Calculated properties

crystal; symmetry; system; method; ionization potential [eV]; experiment
Cd5 S4 Se1; R3m, rhombohedral; (112̄0) slab, t_film = 6.2 Å; PW91; 5.72; -
c-boron nitride; -; (110) slab, t_film = 9.0 Å; r2SCAN; 6.91; -
hexagonal cadmium selenide; -; (101̄0) slab, t_film = 14.9 Å; PBEsol; 5.68; CdSe (P63mc): ionisation energy = 6.6 eV (photoemission threshold)
Sb2 Sr1 Zn2; P3̄m1, trigonal; (112̄0) slab, t_film = 6.7 Å; PBEsol; 3.77; -
CaMg2Sb2; P-3m1; (10-11) surface, 17.7 Å film; HSE06; 5.29; -
alpha-KHF2; I4/mcm; (100) surface, 8.4 Å film; PBEsol; 8.25; -
B4 N1 P3; -; freestanding sheet; PBE; 5.27; -
CrMn2O6; Cmce; sheet, 2 layers; LDA+U; 8.31; -
As1 Ga1 In1 Sb1; P3m1, trigonal; (112̄0) slab, t_film = 8.7 Å; MS2; 5.05; -
indium monosulfide; P6̄m2, hexagonal; freestanding sheet, 4L; r2SCAN+D3(BJ); 6.12; -
CdHgS2; Pmn21; (100) surface, 8.3 Å film; PBEsol; 5.91; -
Cd2 Mg1 Te3; Imm2, orthorhombic; (010) slab, t_film = 6.9 Å; PBE+D3; 5.50; -